{"compound": "HgAl2PbCl4", "space_group": "C2/m", "method": "r2SCAN", "theoretical density [g/cc]": 4.762, "avg. NN distance rNN [Å]": 2.432, "unit-cell edge length a [Å]": 11.96, "unit-cell parameter b [Å]": 3.215, "unit cell dimension c [Å]": 12.41, "β (conventional cell) [deg]": 118.0}
{"compound": "beta′-molybdic anhydride", "space_group": "P2₁/c", "system": "-2% biaxial strain in the (001) plane", "method": "PBEsol", "remark": "without LO-TO splitting", "highest-frequency Γ mode without LO–TO splitting [cm^-1]": 1016, "lab value": "unstrained MoO3 (orthorhombic alpha, Pnma): highest zone-centre phonon 994 cm⁻¹ (powder, micro-Raman)"}
{"compound": "Pb₂CdS₂Se", "space_group": "P-3m1", "system": "at 3 GPa", "method": "PET-OMat-S (machine-learned potential)", "V/N [Å3/atom]": 25}
{"compound": "Ge5Sn3", "space_group": "R3m", "method": "r2SCAN", "V/N [Å3/atom]": 27}
{"compound": "TaRuRhNi", "space_group": "Pmmm", "method": "LDA", "electronic density of states near the Fermi level (within about 0.2 eV) [states/eV per atom]": 0.856, "mean Fermi velocity ⟨vF⟩ [10⁵ m/s]": 3.509}
{"compound": "InB₃AsPSb₂", "space_group": "P1", "method": "PET-OMat-S (machine-learned potential)", "speed of sound (longitudinal, polycrystalline) [km s⁻¹]": 5.485, "transverse sound velocity vt of the polycrystalline aggregate [km s⁻¹]": 3.224, "Debye temperature ΘD from the average sound velocity [K]": 400.8}
{"compound": "K₂CaCd₂Te₄", "space_group": "C2/m", "method": "HSE06", "remark": "doubtful: it includes the strain energy of another functional's geometry", "E_f [eV per atom]": -1.1}
{"compound": "Ti₂Ge₃C₅", "space_group": "R3m", "system": "on the lattice of Ti2Si3C5", "method": "DD-RSH-CAM", "calculated band-gap energy [eV]": 1.4}
{"compound": "Sr₂Sc₂Si₂O", "space_group": "I4/mmm", "method": "r2SCAN-L", "V/N [Å3/atom]": 22}
{"compound": "Ag₄Al₃", "space_group": "Immm", "system": "+1% biaxial strain in the (001) plane", "method": "PBEsol", "V/N [Å3/atom]": 16}
{"compound": "Na₂KPS₄", "space_group": "I-42m", "system": "on the lattice of Na2TlPS4", "method": "PBEsol", "lowest Γ-point phonon frequency excluding acoustic modes (imaginary reported as negative) [cm^-1]": 64.51, "mean electronic dielectric constant ε∞": 3.752, "direction-averaged n(0)": 1.937, "birefringence Δn (ne − no)": -0.003}
{"compound": "HgPbF₆", "space_group": "R-3", "method": "HSE06", "remark": "doubtful: it relaxed to a cell whose proportions differ from the given one's by over 8%", "V/N [Å3/atom]": 18}
{"compound": "paramontroseite vanadium(IV) oxide", "space_group": "Pnma", "system": "+1.2% biaxial strain in the (010) plane", "method": "SevenNet-0 (machine-learned potential)", "lowest Γ-point phonon frequency excluding acoustic modes (imaginary reported as negative) [cm^-1]": 44.58}
{"compound": "PdSn₂", "space_group": "Fm-3m", "system": "-3% uniaxial strain along [001]", "method": "r2SCAN", "calculated band-gap energy [eV]": 0.0, "lab value": "unstrained PdSn2 (phase not stated): band gap 0 eV (a metal, no gap)"}
{"compound": "AlBNP", "space_group": "Pmc2₁", "system": "-1.5% biaxial strain in the (100) plane", "method": "LDA", "calculated smallest direct gap [eV]": 0.894}
{"compound": "shirokshinite (KNaMg₂Si₄O₁₀F₂)", "system": "-4.5% uniaxial strain along [100]", "method": "r2SCAN", "V/N [Å3/atom]": 12, "lab value": "unstrained KNaMg2Si4O10F2 (C2/m): volume 12.02 Å³/atom (diffraction)"}
{"compound": "ScPt2In", "space_group": "P4/mmm", "method": "LDA+SOC", "electronic density of states near the Fermi level (within about 0.2 eV) [states/eV per atom]": 0.457, "mean Fermi velocity ⟨vF⟩ [10⁵ m/s]": 5.333}
{"compound": "PtAl4Ge", "space_group": "P4/mmm", "method": "PET-OMat-S (machine-learned potential)", "V/N [Å3/atom]": 18}
{"compound": "Cd₂NH", "space_group": "R-3m", "method": "vdW-DF3-opt1", "electronic density of states near the Fermi level (within about 0.2 eV) [states/eV per atom]": 0.249, "mean Fermi velocity ⟨vF⟩ [10⁵ m/s]": 3.235}
{"compound": "Ir₄Pd₂In₅Ga", "space_group": "I4/mmm", "method": "SCAN", "remark": "doubtful: it includes the strain energy of another functional's geometry", "mixing enthalpy with respect to P4/mmm Ir₂PdGa₃ and P4/mmm Ir₂PdIn₃ [meV/atom]": 8.187}
{"compound": "Pb4Hg2Se3Te3", "space_group": "Cm", "method": "SevenNet-l3i5 (machine-learned potential)", "lowest Γ-point phonon frequency excluding acoustic modes (imaginary reported as negative) [cm^-1]": 14.13}
{"compound": "PtTe₅", "space_group": "Cmmm", "system": "at 4.5 GPa", "method": "LDA (VWN)", "electronic density of states near the Fermi level (within about 0.2 eV) [states/eV per atom]": 0.362}
{"compound": "Rh₃Ga", "space_group": "P6₃/mmc", "method": "r2SCAN+SOC", "E_f [eV per atom]": -0.3}
{"compound": "HfIrAs", "space_group": "F-43m", "system": "on the lattice of TiIrAs", "method": "PBEsol", "calculated band-gap energy [eV]": 0.3}
{"compound": "MgHg5S3Se3", "space_group": "P3m1", "method": "PET-MAD-S 1.6+D3(BJ) (machine-learned potential)", "lowest Γ-point phonon frequency excluding acoustic modes (imaginary reported as negative) [cm^-1]": 16.74}
{"compound": "beryllium selenide", "space_group": "P4₂/mnm", "system": "+2% uniaxial strain along [001]", "method": "r2SCAN", "lowest Γ-point phonon frequency excluding acoustic modes (imaginary reported as negative) [cm^-1]": 41.09, "Tr(κL)/3 at room temperature [W/m-K]": 37.73, "lattice thermal conductivity perpendicular to the c axis at room temperature [W/m-K]": 30.75, "c-axis phonon thermal conductivity κph at room temperature [W/m-K]": 51.68, "isotopically pure lattice thermal conductivity κ_pure at room temperature, averaged over x, y and z [W/m-K]": 48.69}
{"compound": "CH4", "space_group": "I-43m", "system": "at 1 GPa", "method": "HSE06+BSE", "binding energy of the lowest Q = 0 exciton [eV]": 1.741, "excitation energy of the lowest-lying bright excitonic state [eV]": 7.959, "refractive index at λ = 589 nm from the Bethe–Salpeter equation": 1.580}
{"compound": "CdZnIn₄O₈", "space_group": "R3m", "method": "PBEsol", "elastic modulus C33 [GPa]": 204.7, "elastic modulus C44 [GPa]": 36.00, "Poisson's ratio from the Hill-averaged bulk and shear moduli": 0.364, "speed of sound (longitudinal, polycrystalline) [km s⁻¹]": 5.465, "transverse sound velocity vt of the polycrystalline aggregate [km s⁻¹]": 2.530, "Debye temperature ΘD from the average sound velocity [K]": 358.7}
{"compound": "CuPdIn", "space_group": "C2/m", "method": "PBEsol", "remark": "without LO-TO splitting", "highest-frequency Γ mode without LO–TO splitting [cm^-1]": 198}
{"compound": "Ag10InSn", "space_group": "C2/m", "system": "+3% biaxial strain in the (001) plane", "method": "r2SCAN", "remark": "without LO-TO splitting", "highest-frequency Γ mode without LO–TO splitting [cm^-1]": 156}
{"compound": "CIN", "space_group": "R3m", "system": "at 1 GPa", "method": "HSE06+D3", "unit-cell edge length a [Å]": 6.635, "unit cell dimension c [Å]": 5.814, "theoretical density [g/cc]": 3.437, "avg. NN distance rNN [Å]": 1.438, "shortest C–neighbor distance in the first coordination shell [Å]": 1.157, "maximum first-shell C–neighbour separation r_max [Å]": 1.157, "lab value": "CIN (hexagonal, R3m) at ambient pressure: a = 6.87, c = 6.02 Å"}
{"compound": "hexagonal perovskite barium nickel trioxide", "method": "HISS+SOC", "calculated band-gap energy [eV]": 4.0}